First-principles data

tetragonal ScFeAl5 (space group P4/mmm)
functional: r²SCAN
calculated band-gap energy: 0.0 eV

monoclinic Na2NbSbO6 (space group P21/c)
functional: HSE
calculated band-gap energy: 4.3 eV

orthorhombic Na5PS4Cl2 (space group Amm2)
functional: r²SCAN+rVV10
calculated band-gap energy: 3.0 eV

wurtz-kesterite Li2ZnSnS4
functional: HSE
calculated band-gap energy: 3.4 eV
expt.: band gap = 2.87 eV (powder, diffuse reflectance)

monoclinic Hg2HfCl6 (space group C2/m)
functional: HSE06+D3
calculated band-gap energy: 3.3 eV

trigonal Ga2SiAsSe2 (space group P3m1)
functional: G0W0 with spin-orbit coupling
calculated band-gap energy: 1.6 eV

rhombohedral MgGeF6 (space group R-3)
functional: HSE
calculated band-gap energy: 8.7 eV

trigonal Tl2TiF6 (space group P-3m1)
functional: HSE
calculated band-gap energy: 5.7 eV

monoclinic KBr2Cl (space group P21/m)
functional: HSE
calculated band-gap energy: 3.0 eV

rhombohedral SrHfAs2 (space group R-3m)
functional: HSE
calculated band-gap energy: 0.0 eV

GeF2 (space group P41212)
functional: r²SCAN
calculated band-gap energy: 4.5 eV

LuTe3 (space group P21/m)
functional: r²SCAN+rVV10
calculated band-gap energy: 0.0 eV

tetragonal HfMoP (space group I4/mmm)
functional: r²SCAN
calculated band-gap energy: 0.0 eV

SnBrF (space group P21/m)
functional: optB86b-vdW
calculated band-gap energy: 2.2 eV

Ga6S7 (space group P-3m1)
functional: DD-RSH-CAM with spin-orbit coupling
calculated band-gap energy: 2.0 eV

TlScTe2 (space group I4/mcm)
functional: HSE
calculated band-gap energy: 1.8 eV

hexagonal SbCl5 (space group P63/mmc)
functional: HSE
calculated band-gap energy: 2.9 eV

cubic CsWF7 (space group Pa-3)
functional: r²SCAN
calculated band-gap energy: 5.0 eV

K2GeO2S (space group C2/m)
functional: HSE
calculated band-gap energy: 4.3 eV

rhombohedral Ba5CaC12O12N12 (space group R32)
functional: HSE
calculated band-gap energy: 5.8 eV

ZrNCl (space group R-3m)
functional: GW (G0W0 from r²SCAN)
calculated band-gap energy: 3.0 eV
expt.: band gap = 3.0 eV

Sc3BeAl3Ge2 (space group P-62m)
functional: r²SCAN
calculated band-gap energy: 0.0 eV

rhombohedral RbNaSn2O3 (space group R32)
functional: HSE
calculated band-gap energy: 2.3 eV

monoclinic NiAs2 (space group C2/c)
functional: HSE
calculated band-gap energy: 1.2 eV
expt.: NiAs2 (β, rammelsbergite, marcasite type, Pnnm): band gap = 0.05 eV (ceramic, thermal gap, approximate, from data at 400-500 K, resistivity vs temperature)